DFT results

Calculations on AgSi29N40 (P1) with HSEsol yield a volume of 10.4 Å³/atom. With r2SCAN, we obtain for Ba3Ru2IrO9 (R-3m) a volume of 13.9 Å³/atom. Calculations on columbite-(Mn) (MnNb₂O₆) with r2SCAN yield a volume of 11.7 Å³/atom. In experiments on it, the volume is 11.73 Å³/atom (diffraction). With r2SCAN, we obtain for zircon-type ErAsO₄ a volume of 12.8 Å³/atom. Calculations on W₅InB₁₈ (P3m1) with r2SCAN yield a volume of 9.6 Å³/atom. Calculations on Cs₂Pd₂Cd (R3̄m) with r2SCAN+rVV10 yield a volume of 40.9 Å³/atom. With r2SCAN, we obtain for Y4Mg3Rh2 (P2/m) a volume of 24.9 Å³/atom. Calculations on HfGe₂O₆ (C2/c) with r2SCAN yield a volume of 14.0 Å³/atom. With r2SCAN+U+rVV10, we obtain for 2H-YCuO₂ a volume of 15.2 Å³/atom. With HSE06+D3, we obtain for Na₂CdSnS₄ (I4̄) a volume of 25.1 Å³/atom. Calculations on AlB2-type ZrB₂ with PBEsol yield a volume of 10.1 Å³/atom. As measured, it has a volume of 10.18 Å³/atom (diffraction). With r2SCANh, we obtain for AgIn(SeO₄)₂ (C2/m) a volume of 14.6 Å³/atom. With r2SCAN+rVV10, we obtain for In3GaSnSb2Te (Cm) a volume of 33.6 Å³/atom. Calculations on La7YTi8Sb8O48 (P312) with r2SCANh yield a volume of 13.4 Å³/atom. Calculations on Th₂Ni₅B₄ (C2/m) with r2SCAN yield a volume of 12.5 Å³/atom. Calculations on Sr₈ZnMn₃Ge₈O₄S₂₄ (I4̄) with r2SCAN yield a volume of 23.4 Å³/atom.